Computed values

| formula | symmetry | system | functional | remark | result | lab value |
|---|---|---|---|---|---|---|
| LaLuO3 (lanthanum lutetium oxide) | Pnma | +3% axial strain in the [001] direction | DFT (PBEsol) | - | volume per atom 14.6 Å3/atom | - |
| Ba2Bi2O2Se3 | C2/m | -1.5% uniaxial strain along [010] | DFT (PBEsol) | - | hole conductivity effective mass (directional harmonic mean) 0.562 m0; energy relative to the unstrained structure 1.362 meV/atom; σ (uniaxial, tension positive) -1.063 GPa | - |
| SnPb4Si | P3m1 | - | r2SCAN meta-GGA | - | DOS within ~0.4 eV of EF 0.257 states/eV per atom | - |
| Pb4Mg4S7Se | Cm | (100) plane strained biaxially by -0.5% | WC | - | computed bandgap 1.30 eV | - |
| MgGeSSe | R3m | - | DFT (PBEsol) | - | hole conductivity effective mass (directional harmonic mean) 0.650 m0; G_Hill 39.13 GPa; VRH-averaged elastic modulus E 97.94 GPa; C11 119.2 GPa; C12 39.15 GPa | - |
| FeNi2Sn7 | Fmm2 | - | DFT (PBE) | - | unit cell dimension a 9.445 angstrom; length of lattice vector b 13.23 angstrom; cell parameter along the c axis 13.16 angstrom | - |
| HfZrGe2O8 | Pmmm | - | r2SCAN meta-GGA | - | hole conductivity effective mass (directional harmonic mean) 2.086 m0 | - |
| YLaTa2O8 | C2 | - | MACE-MPA-0 (machine-learned potential) | - | G_Hill 61.18 GPa; VRH-averaged elastic modulus E 159.9 GPa | - |
| Cd2Nb2O7 | Fd-3m | - | TPSS | - | computed bandgap 2.13 eV | - |
| 10H-carborundum | P3m1 | -1% axial strain in the [1-100] direction | DFT (PBE) | - | electron effective mass 0.49 m0 | unstrained SiC (phase not stated): electron mass = 0.6 m_e |
| MgCdZn3O5 | R3m | (10-10) plane strained biaxially by +3% | DFT (PBE) | - | unit cell dimension a 3.272 angstrom; cell parameter along the c axis 42.59 angstrom; density ρ 5.062 g/cm3; mean distance to the closest neighbouring atom 2.035 angstrom; shortest Cd–neighbor distance in the first coordination shell 2.197 angstrom; distance from Cd to its farthest first-shell neighbor 2.270 angstrom | - |
| W2SeO9 | P4/mmm | at a pressure of 1.5 GPa | DFT (PBE) | - | volumetric strain -0.768 % | - |
| GeSiO4 | Cmmm | - | DFT (PBE) | - | polycrystalline shear wave velocity 5.574 km s⁻¹; elastic-constant Debye temperature TD 886.3 K | - |
| Cu2ZnTiS4 | I-42m | - | PET-OMAD-S (machine-learned potential) | without LO-TO splitting | highest optical phonon frequency at Γ 408 1/cm | - |
| AlB5N6 | Amm2 | at 3 GPa | rev-vdW-DF2 | - | distance from N to its farthest first-shell neighbor 1.537 angstrom; volumetric strain -6.751 % | - |
| Cs4Co3ZnF12 | C2 | - | r2SCAN meta-GGA | - | largest atomic spin magnetic moment 2.760 μ_B | - |
| InYbAl2O6 | P-3m1 | at a pressure of 10 GPa | CHGNet 0.3.0+D3(BJ) (machine-learned potential) | - | volume per atom 10.6 Å3/atom | - |
| NbP | I41md | +1.5% biaxial strain in the (110) plane | DFT (PBE) | without LO-TO splitting | highest optical phonon frequency at Γ 370 1/cm | unstrained NbP (non-centrosymmetric body-centred tetragonal (NbAs type), I41md): highest zone-centre phonon = 389.2 cm⁻¹ (single crystal, 300 K, polarized micro-Raman) |
| Nb2CN | Pm | -1% biaxial strain in the (100) plane | r2SCAN meta-GGA | - | DOS within ~0.4 eV of EF 0.346 states/eV per atom; energy relative to the unstrained structure 3.957 meV/atom; average in-plane stress (tensile positive) -5.764 GPa | - |
| β-lithium aluminide | - | - | r2SCAN meta-GGA | - | volume per atom 15.9 Å3/atom | - |
| 4H-zinc(II) sulfide | P6_3mc | - | r2SCAN meta-GGA | - | energy difference ΔE with respect to the P3m1 phase 0.85 meV/atom | - |
| TaCo6Ge6 | P6/mmm | +2% axial strain in the [1-100] direction | r2SCAN meta-GGA | - | computed bandgap 0.00 eV | - |
| wurtzite aluminium antimonide | - | +4.5% shear deformation between [11-20] and [0001] | DFT (PBE) | doubtful | static dielectric constant ε0 13.2 | unstrained AlSb (F-43m): static permittivity = 11.22 (298 K) |
| TaTiNb2Cu4 | P4mm | at a pressure of 4 GPa | r2SCAN meta-GGA | - | volumetric strain -2.225 % | - |